Within GGA-PBE, ordered In0.6Al0.4P in Imm2 is found to have a mean atomic volume of 24 Å3/atom.

When CoPt (P4/mmm) is measured, the net moment is 1.2 μB/atom. Within GGA-PBEsol, L10 CoPt in P4/mmm is found to have a total magnetic moment per atom of 1.1 μ_B/atom.

Within MACE-MPA-0 (machine-learned potential), the (11-20) ordered Sn0.5Ge0.25Si0.25 surface in R3m (slab thickness 8.6 Å, H-passivated) is found to have an excess energy per unit surface area vs. the bulk and free H2 molecules of 0.302 J/m².

The point defect Co_Cu in NiCuZn2 in Pmmm (doped with 25% cobalt and biaxially strained by -2.4% in the (010) plane (tetragonal {001})) was studied in r²SCAN (remark: doubtful: the average over energy may be far from the value at the Fermi level itself, and can even change the other way), where its electronic density of states near the Fermi level (within about 0.4 eV) equals 0.383 states/eV per atom.

Within PBE+D3(BJ), a free-standing 2D crystal of Ga3TeSe2 in Cm (layer number N = 1) is found to have an electron affinity χ of 3.8 eV.

Within r²SCAN, the (001) WIrO4 surface in P2_1/c (film thickness 10.4 Å) is found to have an electronic density of states near the Fermi level (within about 0.2 eV) of 0.264 states/eV per atom.

the (110) ordered Zr0.5Ti0.5Si2 surface in F222 (film thickness 4.3 Å) was studied in GGA-PBE (remark: doubtful), where its electronic density of states near the Fermi level (within about 0.2 eV) equals 0.438 states/eV per atom.

Within MS2, the point defect Fe_Pt (site 1 of 5) in ordered PtS1.4Se0.6 in P3m1 (20% Fe-doped) is found to have an electronic density of states near the Fermi level (within about 0.4 eV) of 0.211 states/eV per atom, a spin polarisation near the Fermi level of -29.49 %, a total magnetic moment per cell of 1.325 μB and a maximum atom-resolved spin moment of 1.194 μB.